DFT results

V2MnGa in Ama2 by MACE-MPA-0 (machine-learned potential) → volume 13.1 Å³/atom
SrCu$_{2}$PF$_{8}$ in P$\bar{1}$, #2 by r2SCAN → volume 14.2 Å³/atom
Co$_{4}$PtRh$_{3}$ in R3m, #160, at 10 GPa by PBEsol → volume 12.0 Å³/atom
C$_{6}$H$_{10}$O$_{3}$ in P3$_{2}$, #145 by PET-OMat-S+D3(BJ) (machine-learned potential) → volume 8.4 Å³/atom; vs experimental value: volume 8.81 Å³/atom (180 K, diffraction)
MgMnMo2O8 in P2 by HSE06 → volume 11.2 Å³/atom
Hf$_{6}$CuGa$_{2}$ in P$\bar{6}$2m, #189 by mBEEF → volume 18.8 Å³/atom
MgHgZn$_{2}$Te$_{4}$ in Amm2, #38 by HSE06 → volume 31.7 Å³/atom
Hf$_{2}$TiPd$_{4}$P$_{4}$ in Pm, #6, -2.25% axial strain in the [001] direction by PET-OMat-S (machine-learned potential) → volume 16.2 Å³/atom
MoFeCo$_{4}$Al$_{2}$ in R$\bar{3}$m, #166 by r2SCAN → volume 12.0 Å³/atom
Y$_{4}$Cu$_{4}$Se$_{3}$STe$_{4}$ in Pm, #6 by HSE06 → volume 27.3 Å³/atom
GeO in Pnma by r²SCAN+rVV10 → volume 15.3 Å³/atom
SbSeI in P6$_{3}$mc, #186 by LDA → volume 30.5 Å³/atom; vs experimental value: SbSeI (Pnma): volume 31.15 Å³/atom (diffraction)
HfNb$_{2}$MoC$_{4}$ in C2/m, #12, +0.75% axial strain in the [001] direction by PBEsol → volume 11.1 Å³/atom
Hf$_{3}$Ti$_{3}$CoSeS in P$\bar{6}$, #174, +0.8% (0001) biaxial strain by PBEsol → volume 16.1 Å³/atom
Y$_{6}$P$_{3}$As$_{2}$Bi in C2/m, #12 by PET-OMat-S (machine-learned potential) → volume 24.8 Å³/atom
GeSe$_{2}$ in Fdd2, #43 by r2SCAN → volume 30.5 Å³/atom
Fr$_{2}$NaLiS$_{2}$ in P$\bar{4}$m2, #115 by r2SCAN → volume 29.5 Å³/atom
Sc$_{2}$AsTe in R$\bar{3}$m, #166, +2% axial strain in the [11$\bar{2}$0] direction by LDA → volume 21.6 Å³/atom
TaCo$_{2}$Al$_{5}$ in I4/mmm, #139, at 6 GPa by PET-OMat-S (machine-learned potential) → volume 13.3 Å³/atom
Cu$_{5}$CoAl$_{4}$ in P4/mmm, #123 by PBEsol → volume 12.5 Å³/atom
In7GaP2As6 in Pmm2, +1% biaxial strain in the (001) plane by GAM → volume 29.3 Å³/atom
TiRu7 in Fm-3m by r2SCAN → volume 13.8 Å³/atom
Gd3Sn7 in Cmmm by HSEsol → volume 25.4 Å³/atom; vs experimental value: volume 25.91 Å³/atom (diffraction)
La$_{5}$CoSn in P4/mmm, #123, -2.4% (001) biaxial strain by LDA → volume 26.5 Å³/atom